- AsCdNaO4 in I-4, No. 82, using the NaZnAsO4 cell parameters: MVS electron effective mass m* 0.42 m₀
- aluminum arsenate (AlAsO4) in C222_1, No. 20, (001) in-plane biaxial strain of -1%: HLE16 electron effective mass m* 0.88 m₀
- AgKRbSb in P-6m2, No. 187: TASK electron effective mass m* 0.08 m₀
- alpha-carbon tetrafluoride in C2/c, No. 15, at 1 GPa: rVV10 electron effective mass m* 0.66 m₀
- anti-K2NiF4-type Bi2Ca4O, applied [001]–[100] shear of +3.6%: vdW-DF-C09 electron effective mass m* 0.19 m₀
- F3Kr in P2_1/c, No. 14: r²SCAN+D3(BJ) (remark: doubtful) electron effective mass m* 3.21 m₀
- SeTe2 in P6_3mc, No. 186: HSE06+D3 electron effective mass m* 0.12 m₀
- hexagonal zinc sulphide, (11-20) in-plane biaxial strain of -1.5%: GGA-PBEsol electron effective mass m* 0.18 m₀ [measured: unstrained ZnS (P63mc): electron mass 0.28 m_e (experimental value quoted from Madelung's 1992 compilation)]
- Hg2InLiS2Se2 in P-4, No. 81, (001) in-plane biaxial strain of +1%: GGA-PBEsol electron effective mass m* 0.09 m₀
- C14H8N2 in P21, at 3 GPa: SCC-DFTB+LJ (tight binding) (remark: doubtful: this method may have relaxed the cell to another structure than the given one) electron effective mass m* 6.79 m₀
- CsMg3ZnPAs2 in Pmm2: vdW-DF3-opt2 electron effective mass m* 0.22 m₀
- Pb4Hf3O10 in I4/mmm, on the lattice of Ba4Hf3O10: LAK electron effective mass m* 0.44 m₀